DFT results

According to PBEsol, HfVSi2O7 in #5 (at 3 GPa) has a calculated bandgap of 0.8 eV. At the HSE06+D3(BJ) level, TiSn2Se6 in #12 (uniaxial strain ε = -1.2% along [010]) shows a calculated bandgap of 0.5 eV. According to OFR2, Y4AsBiSb2 in #65 (biaxially strained by -3.6% in the (001) plane, cell otherwise fixed) has a calculated bandgap of 0.0 eV. At the DSH level, AlN in R3m (-1.6% uniaxial strain along [0001]) shows a calculated bandgap of 6.1 eV. When unstrained AlN (2H, P63mc) is measured, the band gap is 6.2 eV (direct). According to HISS, BaSrCa4La2Ni2 in I4/mmm has a calculated bandgap of 0.0 eV. According to HSE06, CaFeCoSiP in #44 has a calculated bandgap of 0.0 eV. According to r²SCAN, AuCuAl in #40 has a calculated bandgap of 0.0 eV. At the r²SCAN+rVV10 level, Mn2Fe2Ni in #107 (+1% axial strain along [001] at fixed cross-section) shows a calculated bandgap of 0.0 eV. At the r²SCAN level, Si3C in #44 (-4.5% (001) biaxial strain) shows a calculated bandgap of 0.0 eV. At the PBEsol+DMFT level, Co4Pd in #71 shows a calculated bandgap of 0.0 eV. At the PBEsol level, Zn3V2O8 in #2 shows a calculated bandgap of 2.4 eV. In experiments on Zn3V2O8 (Cmce), the band gap is 2.96 eV (powder, UV-vis absorption edge with integrating sphere). At the LDA level, Ge2STe in Cm (+0.5% biaxial strain in the (100) plane) shows a calculated bandgap of 0.4 eV. According to HSE12s, In4C2SSe in #82 has a calculated bandgap of 1.4 eV. According to r²SCAN+SOC, Ta2Nb2CN in #156 (-2% (11-20) biaxial strain) has a calculated bandgap of 0.0 eV. According to r²SCAN+rVV10, Cd2Zn5O7 in #160 has a calculated bandgap of 0.2 eV. According to HSE06, MgNiCuSn in #216 has a calculated bandgap of 0.0 eV. At the r²SCAN+SOC level, GeSe in #63 shows a calculated bandgap of 0.0 eV. Experimentally, GeSe (orthorhombic) has a band gap of 1.2 eV (approximate value). According to HSE06, Zn4Te3Se in #38 has a calculated bandgap of 1.8 eV. At the DD-r²SCANH level, Ca4Bi6O13 in #38 (at 5 GPa) shows a calculated bandgap of 3.5 eV. As measured, Ca4Bi6O13 (Amm2) at ambient pressure has a band gap of 2.82 eV (powder, diffuse reflectance). At the TASK level, Fr2LiScBr2Cl4 in #139 shows a calculated bandgap of 4.5 eV. At the AM05 level, Ca6ZrSe8 in #225 shows a calculated bandgap of 1.6 eV. At the TASK level, MgBe2SeS2 in Cc shows a calculated bandgap of 4.3 eV. At the PBEsol level, Sr2Mg4BiSb3 in #38 (remark: doubtful: the gap is so narrow that the bands may be crossed or inverted) shows a calculated bandgap of 0.1 eV. At the MS0 level, Rb2TiCl4Br2 in #139 (biaxially strained by +2.4% in the (001) plane, cell otherwise fixed) shows a calculated bandgap of 2.4 eV. At the AM05+SOC level, MgSc2Ir in #225 shows a calculated bandgap of 0.0 eV. According to LAK, InAl2NP2 in #44 has a calculated bandgap of 1.8 eV. At the GAM level, Na2SiN2 in C2/m shows a calculated bandgap of 0.5 eV. At the HSE06 level, Al4PSb3 in #160 shows a calculated bandgap of 1.0 eV. At the mTASK level, CaRhP in #194 shows a calculated bandgap of 0.0 eV. According to PBEsol, Li2Nb2Se3Te in #156 has a calculated bandgap of 0.5 eV. According to HISS, Nb3W5 in #65 has a calculated bandgap of 0.0 eV. According to HISS, WRu5 in #189 has a calculated bandgap of 0.0 eV.